Calculated properties

At the DFT-HSE06 level, cubic AcGaO₃ (actinium gallium oxide) (No. 221) shows a mean atomic volume of 12.2 Å^3/atom.
According to r2SCANh, La4Ga6O15 (Ima2) has a calculated bandgap energy of 4.58 eV.
At the DFT-HSE06 level, orthorhombic Sc₃AuO (scandium gold oxide) (No. 74) shows a calculated bandgap energy of 0.00 eV.
According to r2SCAN with the gap of HSE06, with independent particles, GdHIF (R-3m) has a thin-film extinction coefficient (k) at λ = 193 nm of 0.65 and a refractive index n of the film at 193 nm of 2.86.
Measurements on BeO (P63mc) find a formation enthalpy of -145.7 kcal/mol, or -3.159 eV/atom (bromellite). At the DFT-r2SCAN level, wurtzite BeO (P63mc) shows a heat of formation of -2.97 eV/atom.
According to DFT-r2SCAN, the (2 1 1) surface of cubic Ba₃BiO (barium bismuth oxide) (No. 221) has a work function of 2.31 eV.
At the Boltzmann equation in the hybrid HSE06 level, trigonal Ba1 Mn1 O6 Te1 (No. 149) (temperature: 300) shows an average phonon broadening relative to mode frequency at 300 K from the BTE with the HSE06 hybrid functional of 0.83 % and an off-diagonal share of the lattice thermal conductivity at 300 K in an HSE06 BTE calculation of 1.61 %.
At the DFT-r2SCAN level, trigonal BaCaMgP₂ (barium calcium magnesium phosphide) (No. 156) shows a volumetric mass density of 3.11 g cm⁻³, a formation energy with respect to competing phases of 58 meV atom⁻¹ and a cohesive energy per atom of 3.73 eV/atom.
According to r2SCAN+rVV10, orthorhombic SrNi₂Si (strontium nickel silicide) (No. 59) has a heat of formation of -0.50 eV/atom.
According to r2SCAN, with HSE06's ε∞, monoclinic Li₂MnSnO₄ (lithium manganese tin oxide) (No. 7) has a maximum phonon frequency ω_max at Γ (with NAC) of 725 cm⁻¹.
According to Boltzmann equation in r2SCAN+rVV10, Ca2Ni3O8 (C2/m) has a Wigner coherence term as a fraction of the total lattice thermal conductivity at 300 K (r2SCAN, Boltzmann transport) of 1.21 %, a max/min LTC anisotropy at 300 K (DFT-r2SCAN + BTE) of 1.57, a lattice thermal conductivity along the least conductive direction at 300 K (dispersion-corrected r2SCAN) of 15.16 W/(m K), an average phonon linewidth-to-frequency ratio at 300 K from the Boltzmann transport equation with r2SCAN of 0.65 % and an average lattice thermal conductivity at 300 K from the Boltzmann transport equation with r2SCAN of 20.09 W/(m K).
Experimentally, Ba2V3O9 (P21) has a volume of 14.70 Å³/atom (diffraction). At the r2SCAN+U level, monoclinic Ba₂V₃O₉ (barium vanadium oxide) (No. 4) shows a mean atomic volume of 14.9 Å^3/atom.
At the DFT-r2SCAN level, Li2VF6 (P42/mnm) (remark: the magnetic order is undecided) shows a total magnetic moment per atom of 0.11 Bohr magnetons per atom.
According to DFT-r2SCAN, rhombohedral La-Zn-Al compound La₂Zn₁₅Al₂ (No. 166) has a mean atomic volume of 16.4 Å^3/atom.
According to DFT-r2SCAN, orthorhombic Ti₂NbSnN (titanium niobium tin nitride) (No. 63) has a total magnetic moment per atom of 0.00 Bohr magnetons per atom.
At the DFT-r2SCAN level, orthorhombic Y-Mn-Co compound Y₂MnCo₂ (No. 71) shows a max. atomic moment of 3.65 Bohr magnetons, a spontaneous magnetization of 0.00 T, a Fermi-level spin polarization magnitude of 0.00 % and a min(E_non-FM) − EFM of -23 meV per magnetic atom.
According to r2SCAN+U, monoclinic F3 Li1 O1 V1 (No. 4) has a volumetric mass density of 3.12 g cm⁻³ and a formation energy with respect to competing phases of 12 meV atom⁻¹.
According to an optimally tuned hybrid (PBE-based), orthorhombic CsLaZnTe₃ (cesium lanthanum zinc telluride) (No. 63) has a tuned fraction of short-range exact exchange of 37.3 % and a mean-square spread of the Wannier orbital chosen for optimal tuning of 3.38 Å².
According to r2SCAN, harmonic, tetragonal Na-Au compound Na₂Au (No. 140) has a square root of the one-axis MSD of gold atoms at 298 K calculated with the r²SCAN functional of 0.128 Å.
At the r2SCAN+rVV10 level, Cs2Zn3SnP4 (C222) shows a calculated bandgap energy of 0.37 eV.
At the r2SCAN+rVV10 level, orthorhombic Bi₂SnO₅ (bismuth tin oxide) (No. 62) shows a heat of formation of -1.50 eV/atom.
At the r2SCAN+U level, orthorhombic NiGa₂O₄ (nickel gallium oxide) (No. 74) shows a total magnetic moment per atom of 0.00 Bohr magnetons per atom.
According to r2SCAN+U, La2NiZrO6 (P21/c) has a phonon mean free path at 50% cumulative lattice thermal conductivity at 300 K (BTE, r2SCAN+U) of 46.5 nm and a r2SCAN+U BTE 4ph share of heat-carrying phonon scattering at T = 300 K of 6.0 %.
When GaN (P63mc) is measured, the electronic permittivity is 5.5. According to DFT-r2SCAN, GaN (gallium nitride) has a r2SCAN electronic dielectric constant of 5.45.